Simulation summary

Task: estimate the DFT (LDA) result for tetragonal Ir2Co2C [P4/mmm, #123] (remark: doubtful).
Answer: volume 11.0 Å³ per atom

Task: estimate the PET-MAD-S 1.6 (machine-learned potential) result for VRuO4 [Cmmm].
Answer: volume 10.0 Å³ per atom

Q: What does DFT-PBEsol give for BiTaTe4 [Pmn21]?
A: The volume is 30.7 Å³ per atom.

Q: What does DFT-PBEsol give for cubic SnAu4Sc4Ge3 [P-43m, #215]?
A: The volume is 20.4 Å³ per atom.

Task: estimate the DFT-PBE result for gamma-CuTi.
Answer: volume 14.4 Å³ per atom
As measured, CuTi (P4/nmm) has a volume of 14.22 Å³/atom (diffraction).

Task: estimate the vdW-DF-cx result for orthorhombic InAlSc4N6 [Cmmm, #65].
Answer: volume 11.1 Å³ per atom

Q: What does r2SCAN+rVV10 give for trigonal Zn4Mg2SSe5 [P3m1, #156]?
A: The volume is 23.0 Å³ per atom.

Task: estimate the DFT-PBEsol result for rhombohedral LaCsS2 [R-3m, #166].
Answer: volume 31.5 Å³ per atom